Calculations on Cr6 Ge6 Lu1 (space group P6/mmm) with GGA-PBE yield a magnetic moment of 0.00 μB per atom.
With optB88-vdW, we obtain for Fe1 Ni1 Pt2 (space group Pmmm) a magnetic moment of 1.04 μB per atom.
Calculations on MnRuO3 (space group R3c) with PW91 yield a magnetic moment of 0.60 μB per atom.
Calculations on Ge4 La1 Mn6 P2 (space group Cmcm) with GGA-PBE yield a magnetic moment of 0.93 μB per atom.
Calculations on FePtNi2 (space group R-3m) with GGA-PBEsol yield a magnetic moment of 1.06 μB per atom.
Experiment gives unstrained Ni0.5Mn0.5Al (alloy, Pm-3m) a saturation moment per atom of 0.385 μB (4 K, vibrating sample magnetometry). With r²SCAN, we obtain for Al2 Mn1 Ni1 (space group P4/mmm) (-4.5% biaxial strain parallel to (100)) a magnetic moment of 0.67 μB per atom.
With r²SCAN, we obtain for F4 Fe1 Ni1 (space group Cmmm) a magnetic moment of 0.34 μB per atom.
With r²SCAN, we obtain for Al3 Co1 (space group R-3m) a magnetic moment of 0.21 μB per atom.
With optB88-vdW, we obtain for AgCrO2 (space group C2/m) (-3% biaxial strain in the (100) plane) a magnetic moment of 0.00 μB per atom.
With LDA, we obtain for ScMn2AlC (space group P4/mmm) (spins ferromagnetic) a magnetic moment of 0.42 μB per atom.
Calculations on Fe1 Mn1 Pd9 Pt1 (space group P3m1) with GGA-PBEsol yield a magnetic moment of 0.82 μB per atom.
With GGA-PBE, we obtain for corundum-type Mn2O3 a magnetic moment of 0.00 μB per atom.